Simulation summary

hcp scandium | rVV10 | spin moment of scandium 0.00 μB
hexagonal Sc3In in P63/mmc | HSE06 | spin moment of scandium 0.43 μB [measured: ordered moment = 0.051 μB (for Sc, magnetisation)]